B2 C1 Co2 Th1 (I4/mmm) by linear response in PBEsol => electron-phonon interaction constant λ 0.23
Ca1 Cd1 Sb2 Sr1 (Cmc2₁) by HSE06 => calculated energy gap 0.8 eV
platinum(II) iodide (C2/m) by HSE06 => calculated energy gap 1.5 eV
B2 TiZn (Pm3̄m) by r2SCAN => net magnetic moment μ 0.0 μ_B/atom
Al1 Zn1 (P4/mmm) by r2SCAN => calculated energy gap 0.0 eV
Ge2 Ni2 Y1 (I4/mmm) by r2SCAN => mass density 7.34 g/cm3, energy above the convex hull of competing phases -54 meV atom⁻¹, E_coh per atom 4.95 eV/atom, N(E_F) 0.61 per eV per atom
AsPS3 (C2) by HSE06 => calculated energy gap 2.6 eV
anti-Ruddlesden-Popper Sr₄P₂O (I4/mmm) by r2SCAN => mass density 3.85 g/cm3, energy above the convex hull of competing phases -30 meV atom⁻¹, E_coh per atom 4.18 eV/atom
Cu1 Li5 Sn2 (I4̄2d) by r2SCAN => optical transmission window width above the lowest-energy plasmon 0.34 eV, photon-energy span of the hyperbolic band 0.00 eV, CIE 1976 a,b chroma 61, CIELAB lightness 51, a* value 58, colour coordinate b* -19
In3 Li2 Mg1 (Pmma) by r²SCAN, from the optical spectrum => conduction-electron plasma energy 6.48 eV
potassium hexafluorogermanate (P3̄m1) by r2SCAN => mean atomic volume 14 Å³ per atom; vs experiment: volume 14.13 Å³/atom (diffraction)
Cl6 Hg3 Se2 Zr1 (P2₁/c) by HSE06+D3 => mean atomic volume 27 Å³ per atom; vs experiment: volume 27.17 Å³/atom (diffraction)
CuIn3P2S2 (P-4m2) by r2SCAN => calculated direct gap E_g^dir 0.26 eV
C2 K5 N7 (I4/mmm) by r²SCAN+rVV10 => mean atomic volume 18 Å³ per atom
Ga1 S2 Y2 (P4/nmm) by r²SCAN+rVV10 => net magnetic moment μ 0.0 μ_B/atom
tetradymite-type Sb2Te2S (R-3m) by HSE06 => calculated direct gap E_g^dir 0.64 eV